Compound & Space group & Case & Functional & Remark & Result & experiment \\
\hline
Sc-Rh-Cu compound ScRhCu$_2$ & I4/mmm & - & PBEsol & - & B$_0$ 154 GPa & - \\
RbKPdBr$_3$Cl & Pm & - & r²SCAN & doubtful & directionally averaged hole effective mass (harmonic mean) 3.415 m0 & - \\
rubidium sodium arsenide (RbNa$_2$As) & R-3m & - & BEEF-vdW & - & G$_{Hill}$ 9.96 GPa; polycrystalline Young's modulus (Hill) 23.56 GPa; C$_{11}$ 43.37 GPa; C$_{12}$ 11.93 GPa; C$_{13}$ 1.73 GPa; C$_{33}$ 14.20 GPa & - \\
CuSO$_4$ (copper(II) sulfate) & I-4 & in the AgSO$_4$ lattice & HSE06 & - & magnetic moment 0.17 μB per atom & - \\
Au-Ag compound AuAg$_2$ & C2/m & (001) in-plane biaxial strain of -1.5% & EAM (force field) & without LO-TO splitting & highest-frequency Γ mode without LO–TO splitting 173 1/cm & - \\
In$_6$PAs$_3$Sb$_2$ & P-4m2 & - & PBEsol & - & ΔH$_f$ -0.13 eV per atom & - \\
Mn-Fe-Co compound MnFe$_2$Co$_3$ & P4/mmm & (110) in-plane biaxial strain of -1.2% & HISS & - & computed VBM–CBM gap 0.00 eV & - \\
TaNbAs2P2 & P-1 & - & r2SCAN+D3(BJ)-ATM & - & mixing energy relative to NbAsP and TaAsP in the C2/m structure -0.256 meV/atom & - \\
zinc nickel oxide (Zn$_5$NiO$_6$) & C2/m & under +1.5% shear between [100] and [010] & r²SCAN & - & magnetic moment 0.17 μB per atom & - \\
TaHfV2N4 & Pmm2 & - & HSE12s & - & volume 9.8 Å³ per atom & - \\
MgPO$_3$ & R-3 & - & LDA & - & computed VBM–CBM gap 2.68 eV & - \\
Hf3PbO8 & Immm & -1% biaxial strain in the (001) plane & r²SCAN & - & strain energy per atom 4.324 meV/atom; average in-plane normal stress (+ tensile, − compressive) -5.480 GPa & - \\
Ag-Al compound Ag$_5$Al & P4/mmm & at p = 3 GPa & HSE06 & - & lowest zone-center optical phonon frequency (negative if imaginary) 61.05 1/cm & - \\
Mg-Cd-Pt-In compound MgCdPt$_2$In$_2$ & P-4m2 & - & BEEF-vdW & - & computed VBM–CBM gap 0.00 eV & - \\
sodium zinc arsenide (NaZn$_4$As$_3$) & R-3m & - & PBEsol & - & volume 19.8 Å³ per atom & volume = 20.61 Å³/atom (200 K, diffraction) \\
Pd-Au-Zn compound PdAu$_2$Zn & P4mm & - & PBEsol & - & B$_0$ 168 GPa & - \\